Li(N2H4)2(BH4) (Pca21): theory against experiment

Volume. Measurements give 8.31 Å³/atom (298 K, diffraction). Calculations give 7.67 Å³/atom with r2SCAN+rVV10.